First-principles data

According to r²SCAN+U, Fe<sub>5</sub>RhB<sub>2</sub>O<sub>12</sub> (P2<sub>1</sub>/m) has a bulk modulus of 200 GPa.
According to r2SCAN, La<sub>2</sub>AlRhO<sub>6</sub> (R-3) has a bulk modulus of 197 GPa.
According to r2SCAN, TiNi<sub>4</sub>Ga<sub>3</sub> (R-3m) has a bulk modulus of 177 GPa.
According to r2SCAN, PbCrO4 (P21/c) has a bulk modulus of 48 GPa. As measured, it has a bulk modulus of 57 GPa (powder, 295 K, X-ray diffraction in a diamond cell).
At the r2SCAN level, Ag<sub>12</sub>Mo<sub>4</sub>O<sub>17</sub> (P2/m) shows a bulk modulus of 70 GPa.
At the r2SCAN level, NaCa14B5N15 (P4/m) shows a bulk modulus of 86 GPa.
According to LDA, Zr<sub>2</sub>Os<sub>3</sub>Ga (P6<sub>3</sub>/mmc) has a bulk modulus of 252 GPa.
At the r2SCAN level, CoAl<sub>3</sub>O<sub>6</sub> (Cm) shows a bulk modulus of 207 GPa.